1. rhombohedral Pd4Te5Se3 in R3, #146: PET-OMAD-S (machine-learned potential) bulk modulus B 84 GPa
2. orthorhombic FePtPdNi in Pmmm, #47: MACE-MPA-0 (machine-learned potential) bulk modulus B 193 GPa
3. FeCoNi in I4mm: SevenNet-0 (machine-learned potential) (remark: doubtful: it relaxed to a cell whose proportions differ from the given one's by over 8%) bulk modulus B 57 GPa [observed: FeCoNi (alloy, Fm-3m): bulk modulus 177 GPa (from single-crystal sound velocities)]
4. rhombohedral Na2Ba6BiSbO12 in R-3, #148: DFT-LDA bulk modulus B 94 GPa
5. tetragonal Hf2SnSiO8 in I-4m2, #119: DFT (PBE) bulk modulus B 193 GPa
6. orthorhombic GaAl4As5 in Imm2, #44: PET-OMat-S (machine-learned potential) bulk modulus B 65 GPa
7. cubic ScAl3N4 in Pm-3m, #221: RPBE bulk modulus B 218 GPa
8. SnC2Si5 in Amm2: GFN1-xTB (tight binding) bulk modulus B 115 GPa
9. monoclinic Sn2Si7Ge in Cm, #8: MACE-MPA-0 (machine-learned potential) bulk modulus B 76 GPa
10. cubic Ti4Pt4Sn3Pb in P-43m, #215: MACE-MPA-0 (machine-learned potential) bulk modulus B 127 GPa
11. monoclinic Y2Sc2AlInN6 in C2, #5: SevenNet-0 (machine-learned potential) bulk modulus B 176 GPa
12. monoclinic Cd4ZnS5 in Cm, #8: Stillinger-Weber (force field) bulk modulus B 63 GPa
13. tetragonal NiAgCu2 in I-4m2, #119: DFT (PBEsol) bulk modulus B 166 GPa
14. Zr2CoNiSi4 in Pm: PET-OMat-S (machine-learned potential) bulk modulus B 129 GPa
15. tetragonal Hg2ZnCdTe4 in I-42m, #121: PET-OMat-S (machine-learned potential) bulk modulus B 35 GPa
16. Ba4S3O in Pm-3m: MACE-MPA-0 (machine-learned potential) bulk modulus B 44 GPa
17. Ag12In2GaSn in I4/mmm: MACE-MPA-0 (machine-learned potential) bulk modulus B 69 GPa
18. In4Sb3As in P-43m: PET-OMat-S (machine-learned potential) bulk modulus B 37 GPa
19. trigonal MgHgZnTe3 in P3m1, #156: PET-MAD-S 1.6 (machine-learned potential) bulk modulus B 40 GPa
20. gamma-AgI: GFN1-xTB (tight binding) bulk modulus B 42 GPa [observed: bulk modulus 24.3 GPa (cubic ZnS type, mean cation polyhedral modulus, equals crystal's by symmetry)]
21. monoclinic TiGe2O6 in C2, #5: DFT (PBEsol) bulk modulus B 28 GPa
22. orthorhombic Zr3TiN2 in Amm2, #38: PET-OMat-S (machine-learned potential) bulk modulus B 173 GPa
23. orthorhombic K2NaLiTa4O12 in Amm2, #38: SevenNet-l3i5 (machine-learned potential) bulk modulus B 151 GPa
24. hexagonal WN2 in P-6m2, #187: DFT (PBEsol) bulk modulus B 378 GPa